DFT-PBEsol predicts that wurtzite gallium(III) arsenide has a G_Hill of 42.80 GPa, a VRH-averaged elastic modulus E of 106.5 GPa, an energy difference ΔE with respect to the zincblende phase of 11.48 meV/atom, an isotropic Poisson ratio (VRH) of 0.245 and an empirically predicted hardness H_V of 6.462 GPa. As measured, GaAs (F-43m) has a shear modulus of 46.6 GPa, a Young's modulus of 118 GPa and a Knoop hardness of 7.35 GPa (Knoop microindentation). As measured, GaAs (sphalerite, F-43m) has a Poisson's ratio of 0.29.
DFT-PBE gives rock salt lanthanum mononitride a G_Hill of 67.50 GPa, a VRH-averaged elastic modulus E of 171.2 GPa, a C11 of 205.4 GPa, a C12 of 81.59 GPa and a C44 of 71.49 GPa.
DFT-PBEsol gives InScN2 (indium scandium nitride) [P3m1, no. 156] (constrained to the InGaN2 lattice) a G_Hill of 35.47 GPa, a VRH-averaged elastic modulus E of 100.8 GPa, a C11 of 282.3 GPa, a C12 of 199.4 GPa and a C13 of 177.2 GPa.
DFT-PBE predicts that cubic nickel monoxide (remark: not the ground state) has a G_Hill of 67.96 GPa, a VRH-averaged elastic modulus E of 181.4 GPa, a C11 of 288.6 GPa, a C12 of 129.8 GPa, a C44 of 61.26 GPa and a maximum spin magnetic moment on a single atom of 1.623 μ_B. Experimentally, it has a shear modulus of 90.8 GPa (at 298 K, from the elastic constants), a Young's modulus of 231.9 GPa (single crystal, 298 K), a C11 of 344.6 GPa (bunsenite, single crystal, 298 K), a C12 of 125 GPa (NaCl-type, 296 K), a C44 of 110 GPa (298 K, experiment quoted from du Plessis et al. 1971) and an ordered moment of 1.77 μB (for Ni).
MACE-MPA-0 (machine-learned potential) predicts that Ni6ZnAlC2 (nickel zinc aluminum carbide) [P4/mmm, no. 123] has a G_Hill of 67.36 GPa, a VRH-averaged elastic modulus E of 179.9 GPa, a C11 of 329.8 GPa, a C12 of 110.3 GPa, a C13 of 110.5 GPa and a C33 of 317.1 GPa.
PET-OMat-S (machine-learned potential) gives Sc2InGa3N6 (scandium indium gallium nitride) [P31m, no. 157] a G_Hill of 62.45 GPa, a VRH-averaged elastic modulus E of 163.1 GPa, a C11 of 230.5 GPa, a C12 of 90.82 GPa, a C13 of 93.51 GPa and a C33 of 245.1 GPa.
PET-OMAD-S (machine-learned potential) gives Cd2ZnS2Se [P3m1, no. 156] a G_Hill of 19.16 GPa, a VRH-averaged elastic modulus E of 51.93 GPa, a C11 of 86.84 GPa, a C12 of 44.07 GPa, a C13 of 42.10 GPa and a C33 of 110.3 GPa.
PET-OMat-S (machine-learned potential) gives B2SbAs [P-4m2, no. 115] (constrained to the B2SbP lattice) a G_Hill of 103.8 GPa, a VRH-averaged elastic modulus E of 253.9 GPa, a C11 of 302.8 GPa, a C12 of 54.64 GPa, a C13 of 100.2 GPa and a C33 of 261.1 GPa.